Computed values

Formula	Space group	Case	observed	Theory	Remark	top zone-centre optical mode [cm-1]
rhombohedral Ag4LiI5	No. 166	-	-	GFN1-xTB (tight binding)	without LO-TO splitting	275
orthorhombic Y2ScInN4	No. 25	-	-	DFT (PBEsol)	without LO-TO splitting	557
rhombohedral CsZn2BO3Cl2	No. 155	-	-	SevenNet-0 (machine-learned potential)	without LO-TO splitting	1207
L1₂-ordered Pd3Ag	-	-	-	EAM (force field)	without LO-TO splitting	206
trigonal Sn4TiS4Se6	No. 156	under biaxial strain of +2.25% in the (0001) plane	-	SevenNet-l3i5+D3(BJ) (machine-learned potential)	without LO-TO splitting	301
orthorhombic InGa2As3	No. 36	-	-	DFT (r2SCAN)	without LO-TO splitting	264
tetragonal In4BP4As	No. 119	at p = 1 GPa	-	PET-OMAD-S (machine-learned potential)	without LO-TO splitting	553
monoclinic KRbLaYTe4	No. 10	under biaxial strain of -0.8% in the (001) plane	-	DFT (PBEsol)	without LO-TO splitting	166
orthorhombic Pb3CdTe4	No. 47	under biaxial strain of +2% in the (001) plane	-	DFT (r2SCAN)	without LO-TO splitting	114
CsAu2RhCl6	R-3	-	-	MACE-MPA-0 (machine-learned potential)	without LO-TO splitting	290
CoAuBi3	P21/m	+2% biaxial strain in the (001) plane, other dimensions held	-	DFT (r2SCAN)	without LO-TO splitting	218
monoclinic La2S3	No. 12	-	-	DFT (PBEsol)	without LO-TO splitting	264
trigonal Ba2SeH2	No. 164	-	-	DFT (LDA)	without LO-TO splitting	763
CdI2-type SnSe2	-	+1% axial strain in the [0001] direction	-	rev-vdW-DF2	without LO-TO splitting	237
orthorhombic RbNbSe3	No. 36	under biaxial strain of +2% in the (001) plane	-	DFT (PBEsol)	without LO-TO splitting	314
NiB2	Pmmn	-	-	PET-OMat-S (machine-learned potential)	without LO-TO splitting	795
monoclinic Ca4PCl5	No. 12	-	-	DFT (r2SCAN)	without LO-TO splitting	298
orthorhombic ZnSe	No. 59	-	ZnSe (zinc blende, F-43m): highest zone-centre phonon 205 cm⁻¹ (powder, 300 K, Raman scattering)	DFT (PBEsol)	without LO-TO splitting	245
CsCl-type RhIn	-	under biaxial strain of +1.6% in the (110) plane	-	PET-OMat-S (machine-learned potential)	without LO-TO splitting	170
hexagonal SrPd2Al3	No. 191	cell parameters taken from SrCu2Al3	-	DFT (PBEsol)	without LO-TO splitting	417
rhombohedral NaCO3	No. 167	-	-	hybrid DFT (HSE06)	without LO-TO splitting	1467
orthorhombic BiInS3	No. 36	-	-	DFT (LDA)	without LO-TO splitting	334
B20 PtAl	P213	-	-	SevenNet-0 (machine-learned potential)	without LO-TO splitting	298
TiTaGaC	P-3m1	+1.5% biaxial strain in the (0001) plane	-	DFT (PBEsol)	without LO-TO splitting	684
Cd3Mg2STe4	R3m	-	-	DFT (r2SCAN)	without LO-TO splitting	360
Mg3N2	P63/mmc	-	-	DFT (LDA)	without LO-TO splitting	694
β-V2O5	-	-	highest zone-centre phonon 1017 cm⁻¹ (powder, Raman spectroscopy)	rVV10	without LO-TO splitting	1045
rhombohedral Sr2AuO2F	No. 166	-	-	PET-OMAD-S (machine-learned potential)	without LO-TO splitting	588
trigonal Sn2PbSi	No. 156	-	-	PET-MAD-S 1.6 (machine-learned potential)	without LO-TO splitting	427
In2Ga2AsSbP2	Pm	-	-	PET-OMAD-S (machine-learned potential)	without LO-TO splitting	347
orthorhombic BeHgZnS3	No. 44	-	-	DFT (PBEsol)	without LO-TO splitting	538
CuAl2-type Ta2Ni	-	under biaxial strain of -2% in the (100) plane	-	SevenNet-l3i5 (machine-learned potential)	without LO-TO splitting	336